DFT results

[MS2] CoAg2Al5 in P-3m1, -0.8% uniaxial strain along [0001]: D(E) averaged from about 0.2 eV below to about 0.2 eV above E_F = 0.397 states/eV per atom, spin polarization near the Fermi level = -16.11 %, highest spin moment of any atom = 1.109 μ_B
[AM05] V6GaSi in Pm-3: computed bandgap energy = 0.00 eV
[PET-OMAD-S (machine-learned potential)] ordered Mg0.2Zn0.8O in C2/m, +2.25% uniaxial strain along [001]: volume per atom = 9.8 A^3/atom
[DFT-HSE06] ordered RuGe0.25Si0.75 in R3, -1.5% biaxial strain in the (0001) plane (remark: doubtful): computed bandgap energy = 0.55 eV
[DFT-PBE] Re2MoO9 in P4/mmm, -1.2% biaxial strain in the (001) plane: volume per atom = 13.4 A^3/atom
[PBE+D3(BJ)] ordered ZrS0.5Se0.5Te in P3m1, +2% uniaxial strain along [1-100]: avg. transverse strain ε_T = -0.686 %
[DFT-PBE] ordered CuSnAs0.25P0.75 in P-43m: crystal density = 5.812 g/cm^3, mean nearest-neighbour (NN) spacing = 2.709 Å, unit cell dimension a = 6.352 Å, mean distance between the tin site and the 10 closest atoms = 3.007 Å
[WC] rocksalt TaC: volume per atom = 11.0 A^3/atom [experiment: volume = 11.04 Å³/atom (diffraction)]
[DFT-PBE] Ti2NbPt in Fm-3m (remark: without LO-TO splitting): maximum zone-center phonon frequency (no LO-TO splitting) = 240 cm⁻¹
[mBJ] RbSO2F in P21/m, +1% biaxial strain in the (001) plane (remark: doubtful): harmonic mean of the directional hole effective masses = 6.748 m_0
[SevenNet-0 (machine-learned potential)] ordered PbZr0.5Ti0.5O3 in Pmm2 (remark: without LO-TO splitting): maximum zone-center phonon frequency (no LO-TO splitting) = 714 cm⁻¹
[r²SCAN+rVV10] ordered ReMoSe0.5Te3.5 in Pm: crystal density = 8.434 g/cm^3, mean nearest-neighbour (NN) spacing = 2.679 Å, unit cell dimension a = 6.231 Å, unit-cell parameter b = 3.446 Å, c = 14.11 Å, β (conventional cell) = 93.22 °
[DFT-PBEsol] 21R-SiC, -1.6% biaxial strain in the (0001) plane: computed direct band gap = 2.824 eV [experiment: unstrained SiC (cubic, F-43m): smallest direct gap = 6.0 eV (300 K)]
[GFN1-xTB (tight binding)] In4Ga3AlN8 in P3m1, -1.5% biaxial strain in the (11-20) plane: volume per atom = 14.7 A^3/atom
[PET-OMat-S (machine-learned potential)] TaWMo2Si8 in Pmmm, -0.75% biaxial strain in the (100) plane: E(ε) − E(0) = 2.095 meV per atom, mean biaxial stress (tension positive) = -3.225 GPa
[DFT-PBE] Fe9Ir3B4 in Pm: volume per atom = 10.5 A^3/atom